When 2H-AgAlO₂ (at 8 GPa) is calculated with optB88-vdW, the V/N is 10.9 Å^3/atom. In experiments on AgAlO2 (P63/mmc) at ambient pressure, the volume is 11.09 Å³/atom (diffraction).
When cubic BaSnO3 (Pm-3m) (+1.5% uniaxial strain along [110]) is calculated with DFT (PBEsol), the calculated minimum direct band gap is 1.194 eV. In the lab, unstrained BaSnO3 (cubic perovskite, Pm-3m) shows a smallest direct gap of 3.57 eV (single crystal, 300 K, STEM-EELS).
We ran DFT-LDA on a sheet of Mo₃SnTe₈ (remark: doubtful) and found that its electron work function is 4.79 eV.
We ran MACE-MPA-0 (machine-learned potential) on BCoFe (Pbcm) (uniaxial strain ε = -0.75% along [001]) and found that its E_strained − E_unstrained is 0.498 meV per atom and its σ_uniaxial (tensile > 0) is -2.433 GPa.
We ran DFT-LDA on ordered Sn₀.₂₅Ge₀.₇₅ (R3m) (+4.5% shear deformation between [0001] and [11̄00]) and found that its density of states within about 0.2 eV of the Fermi energy is 0.096 states/eV per atom.
When ordered PbS₀.₃₇₅Se₀.₆₂₅ (P2/m) is calculated with DFT (PBEsol) (remark: doubtful: the gap is so narrow that the bands may be crossed or inverted), the calculated minimum direct band gap is 0.033 eV.
We ran DFT (PBEsol) on AlCTi₃ (Pm3̄m) (remark: without LO-TO splitting) and found that its ω_max(Γ) is 709 cm⁻¹.
When ordered Sn₀.₇₅Si₀.₂₅O₂ (R3̄) is calculated with DFT (r2SCAN), the mh* (harmonic average over directions) is 2.891 m₀.
We ran DFT-LDA on FeSe (P4/nmm) (on the lattice of FeS) and found that its density of states within about 0.2 eV of the Fermi energy is 0.773 states/eV per atom and its average Fermi velocity is 2.644 10⁵ m/s.
We ran DFT (PBEsol) on AuCuPd (P2/m) (+3.6% shear deformation between [100] and [010]) and found that its DOS at EF is 0.329 states/eV per atom, its E_strained − E_unstrained is 4.820 meV per atom and its τ is 2.914 GPa.
When Al₂CoNi (P4/mmm) (at 4 GPa) is calculated with DFT-LDA, the volumetric strain is -1.948 %.
When InS (I4/mcm) (at 2 GPa) is calculated with DFT-LDA, the V/N is 22.2 Å^3/atom. Experiment gives InS (Pnnm) at ambient pressure a volume of 23.29 Å³/atom (diffraction).
We ran DFT (r2SCAN) on Cu₇InO₄ (C2/m) ((001)-plane biaxial strain: +0.75%) and found that its length of lattice vector a is 6.431 angstrom, its lattice parameter b is 6.043 angstrom, its c is 8.947 angstrom, its crystal density is 6.046 g/cm^3, its ⟨dNN⟩ is 1.891 angstrom and its shortest bond length from O to its first coordination sphere is 1.827 angstrom.
When demicheleite-(Cl) (BiClS) ((001)-plane biaxial strain: +0.5%) is calculated with PBE0@PBE, the calculated minimum direct band gap is 3.253 eV. Experimentally, unstrained BiClS (Pnma) has a band gap of 1.89 eV (experimental value quoted from Springer Materials).
We ran GFN1-xTB (tight binding) on NbS₂Se₂W (P6̄m2) (at 0.5 GPa) and found that its V/N is 17.2 Å^3/atom.
When ordered WSnS₂.₅Te₁.₅ (P3m1) is calculated with r2SCAN+D3(BJ), the length of lattice vector a is 3.372 angstrom, the c is 27.73 angstrom, the crystal density is 6.982 g/cm^3, the ⟨dNN⟩ is 2.689 angstrom, the shortest bond length from Te to its first coordination sphere is 2.712 angstrom and the distance from Te to its farthest first-shell neighbor is 3.841 angstrom.
We ran rev-vdW-DF2 on ordered VS₁.₅Te₀.₅ (P3m1) and found that its crystal density is 4.760 g/cm^3, its ⟨dNN⟩ is 2.412 angstrom, its length of lattice vector a is 3.264 angstrom, its c is 24.63 angstrom and its mean distance d_avg of the 6 nearest atoms from the V site is 2.445 angstrom.
We ran DFT (PBE) on Ba₂ISb (P4/mmm) (at the lattice parameters of Pb₂SbI) and found that its ⟨dNN⟩ is 3.255 angstrom and its mean distance d_avg of the 6 nearest atoms from the Ba site is 3.309 angstrom.
We ran WC on CdZnO2 (P-4m2) (+3% shear strain between [110] and [001]) (remark: doubtful: so small a gap may close between the k-points) and found that its calculated band gap is 0.03 eV.
We ran DFT (PBE) on AlNi₃ (P3̄m1) and found that its V/N is 11.6 Å^3/atom.
We ran PBE+D3(BJ) on HfZrBr3Cl3 (P31m) and found that its length of lattice vector a is 6.596 angstrom, its c is 6.070 angstrom, its crystal density is 4.471 g/cm^3, its ⟨dNN⟩ is 2.576 angstrom, its shortest bond length from Hf to its first coordination sphere is 2.514 angstrom and its distance from Hf to its farthest first-shell neighbor is 3.074 angstrom.
When AlN₄Sc₂Y (R3m) is calculated with DFT (PBE), the V/N is 11.5 Å^3/atom.
We ran hybrid DFT (HSE06) on rock-salt LiCl (Fm-3m) (-1% uniaxial strain along [111]) and found that its calculated minimum direct band gap is 7.624 eV. When unstrained LiCl (rock-salt, Fm-3m) is measured, the band gap is 9.5 eV (approximate).
We ran PBE0@PBE on BiClSe (Pnma) (at 3 GPa) (remark: doubtful: the cell's symmetry or starting geometry may have kept it from a lower structure) and found that its calculated band gap is 2.97 eV.
We ran DFT-LDA on SnGe (P63mc) and found that its V/N is 28.1 Å^3/atom.
We ran DFT (PBEsol) on Au₃Cu₃InSn₅ (P3m1) and found that its V/N is 20.3 Å^3/atom.
We ran PW91+SOC on FeRu (P4/mmm) (uniaxial strain ε = +0.5% along [100]) (remark: doubtful) and found that its density of states within about 0.2 eV of the Fermi energy is 1.337 states/eV per atom and its average Fermi velocity is 4.437 10⁵ m/s.
When CrKO₂ (C2/m) is calculated with DFT (PBE), the highest phonon frequency at q = 0 for the cell used in the calculation is 526.1 cm⁻¹ and the maximum site-projected spin moment is 2.389 Bohr magnetons.
We ran DFT-LDA on Ni₄PbSi₃V₄ (P4̄3m) and found that its density of states within about 0.4 eV of the Fermi energy is 0.969 states/eV per atom, its spin polarisation in the vicinity of the Fermi level is 65.80 % and its maximum site-projected spin moment is 1.043 Bohr magnetons.
We ran DFT (PBE) on ordered In₀.₇₅Al₀.₂₅P₀.₅Sb₀.₅ (R3m) (uniaxial strain ε = +0.5% along [112̄0]) and found that its E_strained − E_unstrained is 0.080 meV per atom and its σ_uniaxial (tensile > 0) is 0.236 GPa.
When ordered Mg₀.₅Zn₀.₅Se (R3m) is calculated with PET-OMAD-S+D3(BJ) (machine-learned potential) (remark: without LO-TO splitting), the ω_max(Γ) is 306 cm⁻¹.
When AlNNb (P4/nmm) is calculated with DFT (PBE), the crystal density is 5.613 g/cm^3, the ⟨dNN⟩ is 2.289 angstrom, the length of lattice vector a is 2.967 angstrom, the c is 8.998 angstrom and the mean distance d_avg of the 5 nearest atoms from the Nb site is 2.177 angstrom.